Be1 S4 Te1 Zn4 (space group R3m) was studied in r²SCAN (remark: without LO-TO splitting), where its ω_max(Γ) equals 592 cm⁻¹.
Within Stillinger-Weber (force field), Hg1 S1 Te2 Zn2 (space group Imm2) is found to have an atomic volume of 27 Å³ per atom.
Within PET-OMat-S (machine-learned potential), Pt2 Rh1 Ta3 (space group P4/mmm) is found to have an elastic stiffness constant C44 of 126.5 GPa, a polycrystalline Poisson's ratio ν (Hill average) of 0.314, a longitudinal wave velocity of the polycrystalline aggregate of 4.504 km s⁻¹, a polycrystalline transverse sound velocity of 2.348 km s⁻¹ and a ΘD (elastic) of 308.8 K.
Within PET-OMat-S (machine-learned potential), NiCo2SiGe (space group P-6m2) is found to have a lowest optical phonon frequency at Γ (imaginary shown as negative) of 92.70 cm⁻¹.
Within r²SCAN+SOC, alpha-Ga2O3 (space group R-3c) is found to have an atomic volume of 10 Å³ per atom. Experiment gives Ga2O3 (C2/m) a volume of 10.44 Å³/atom (273 K, diffraction).
Al2 Ba1 H2 (space group P-3m1) was studied in HSE, where its K0 equals 42 GPa.
Within HSE, Ca1 Cu2 Sn2 (space group C2/m) (uniaxial [001] strain of -1%) (remark: without LO-TO splitting) is found to have an ω_max(Γ) of 219 cm⁻¹.
Within GGA-PBEsol, Cs2 Hg1 Pb1 S4 (space group C2) is found to have a K0 of 22 GPa.